1. CdZnSe2 in P3m1: HSE06@PBE theoretical lowest direct bandgap 1.643 eV [experimental value: CdZnSe2 (alloy, F-43m): band gap = 2.1 eV (experimental value quoted from Adachi's 2009 compilation)]